LaCrC2 in Amm2 (120° spiral magnetic order) was studied in AM05 (remark: doubtful: it includes the strain energy of another functional's geometry), where its relative energy (ferromagnetic start = 0) equals 68.54 meV per Cr atom.
Pd2Si3 in P-4c2 was studied in SCAN+rVV10 (remark: doubtful: it includes the strain energy of another functional's geometry), where its formation energy equals -0.16 eV/atom.
Within HSE06+D3(BJ), GeP in Cmc21 is found to have a calculated minimum vertical band gap of 1.769 eV. When GeP (C2/m) is measured, the band gap is 0.9 eV.
CaK2I4 in C2/m was studied in WC (remark: doubtful), where its me* equals 0.70 mₑ.
hexagonal TaB2 was studied in PBEsol, where its lowest optical phonon frequency at Γ (imaginary shown as negative) equals 411.4 cm⁻¹.
Within HSEsol, Nb2W2CN2 in C2 (ordered, space group Imm2) is found to have a calculated bandgap of 0.00 eV.
ZrTiSi3 in Cmmm was studied in r2SCAN+rVV10 (remark: doubtful: it includes the strain energy of another functional's geometry), where its formation energy equals -0.37 eV/atom.
Within evGW0@r2SCAN, C8H6CrSe4 in P-1 is found to have a calculated bandgap of 2.93 eV.